First-principles data

Calculations on zinc blende ZnSe (F-43m) (-2% biaxial strain in the (110) plane) with r2SCAN yield an average volume per atom of 22.2 Å3/atom. In experiments on unstrained ZnSe (F-43m), the volume is 22.55 Å³/atom (diffraction).
With DD-r²SCANH, we obtain for Ca6GeO8 (Fm-3m) a calculated minimum direct energy gap of 5.522 eV.